DFT results

Crystal & Symmetry & Case & Method & Remark & Result & observed \\
\hline
Hg2SeTe & R3m & +1% uniaxial strain along [0001] & PBE+D3 & - & volume 32.5 Å³ per atom & - \\
CoZn & P-6m2 & - & WC & - & net magnetic moment μ 0.62 μB/atom & - \\
ScIn3O6 & P-3m1 & - & PBEsol & doubtful: it includes the strain energy of another functional's geometry & ΔEf -2.04 eV/atom & - \\
SiO2 & Imma & +0.8% biaxial strain in the (100) plane & CHGNet 0.3.0 (machine-learned potential) & - & volume 19.2 Å³ per atom & unstrained SiO2 (P3221): volume = 13.03 Å³/atom (diffraction) \\
α-LiFeO2-type LiInO2 & - & +3.6% biaxial strain in the (100) plane & PBEsol & - & lowest Γ-point phonon frequency excluding acoustic modes (imaginary reported as negative) 66.90 cm⁻¹; mean electronic dielectric constant ε∞ 4.440; zero-frequency electronic refractive index (directional average) 2.107 & - \\
matlockite-type BaFCl & - & at 1 GPa & r2SCAN & - & volume 22.9 Å³ per atom & BaFCl (P4/nmm) at ambient pressure: volume = 23.56 Å³/atom (diffraction) \\
GeSiO4 & I41md & - & PBEsol & - & volume 8.6 Å³ per atom & - \\
NbGeC2 & P63mc & at 6 GPa & PBE & doubtful & density of states at the Fermi level 0.411 states/eV per atom & - \\
Hf2ZrTiSi4 & Pm & +1.5% biaxial strain in the (001) plane & LDA & - & N(E) within ~0.2 eV of EF 0.283 states/eV per atom & - \\
NbMo3C2N2 & P3m1 & +1.6% uniaxial strain along [11-20], other dimensions held & PBEsol & - & ⟨dNN⟩ 2.174 Å; shortest C nearest-neighbour distance 2.150 Å; longest C bond length in the first coordination shell 2.247 Å & - \\
Zn4Sn2SiGeO12 & R3 & at 5 GPa & HSE06@PBE & - & calculated band gap Eg 3.54 eV & - \\
TaCr5N6 & P-6m2 & - & PET-OMat-S (machine-learned potential) & - & Voigt–Reuss–Hill shear modulus 179.1 GPa; aggregate Young's modulus Y (VRH) 458.9 GPa; elastic modulus C11 581.0 GPa; elastic modulus C12 214.3 GPa; elastic modulus C13 182.5 GPa; elastic modulus C33 857.5 GPa & - \\
RuCoNi2Si8 & Cmmm & +2.25% biaxial strain in the (001) plane, other dimensions held & GFN1-xTB (tight binding) & - & ΔE vs. the undeformed cell 11.88 meV atom⁻¹; average in-plane stress (tensile positive) 5.135 GPa & - \\
Pb3CdSn2Te6 & Amm2 & -3% biaxial strain in the (100) plane, other dimensions held & PBE & - & ⟨dNN⟩ 3.065 Å; shortest Te nearest-neighbour distance 2.977 Å; longest Te bond length in the first coordination shell 3.241 Å & - \\
Mo3Te & Fm-3m & - & PBE & doubtful & Fermi-surface average of vF 2.764 10⁵ m/s & - \\
SnGeS4 & P-3m1 & - & LDA & - & lowest Γ-point phonon frequency excluding acoustic modes (imaginary reported as negative) 35.38 cm⁻¹ & - \\